Calculated properties

We ran PET-OMat-S (machine-learned potential) on Ti5VAu2 in P-4m2 and found that its VRH shear modulus G is 72.54 GPa, its isotropic Young's modulus in the Voigt–Reuss–Hill (VRH) scheme is 185.7 GPa, its c11 is 257.7 GPa, its c12 is 78.93 GPa, its c13 is 83.08 GPa and its c33 is 261.1 GPa. When Ca3Sn2PbTe6 in C2/m, No. 12 (+1% biaxial strain in the (001) plane) is calculated with DD-r2SCANH+SOC, the calculated minimum vertical band gap is 0.236 eV. When Ba2VO4 in I4/mmm, No. 139 (+1% biaxial strain in the (100) plane) is calculated with MACE-MPA-0 (machine-learned potential), the average volume per atom is 16.0 Å^3/atom. We ran r²SCAN on Ba2SiO4 in I4/mmm, No. 139 (remark: doubtful: two programs disagree under PBEsol) and found that its formation energy from the elements is -2.95 eV atom⁻¹. When Ba2SiO4 (orthorhombic, Pnma) is measured, the formation enthalpy is -2272.3 kJ/mol (298 K). We ran r2SCAN+rVV10 on Cd2MnI5Cl in Cm, No. 8 (-1.5% uniaxial strain along [100]) and found that its cell length a is 7.028 Å, its b lattice parameter is 12.56 Å, its cell length c is 6.843 Å, its calculated density is 5.224 g/cm³, its mean nearest-neighbor separation is 2.790 Å and its shortest Cd–neighbor distance in the first coordination shell is 2.759 Å. When MgZn5Te6 in P3m1, No. 156 (-1.6% biaxial strain in the (10-10) plane) is calculated with GLLB-SC, the calculated minimum vertical band gap is 2.058 eV. We ran revPBE0 on Ga3AlN4 in R3m, No. 160 and found that its calculated minimum vertical band gap is 4.173 eV. When Ga3AlN4 (alloy, P63mc) is measured, the band gap is 3.95 eV (film, 106 nm, 300 K, spectroscopic ellipsometry). We ran r²SCAN on ReB2-type RuB2 in P63/mmc (+1% uniaxial strain along [0001]) and found that its lowest optical-branch frequency at the BZ center (negative for an imaginary mode) is 176.4 cm^-1.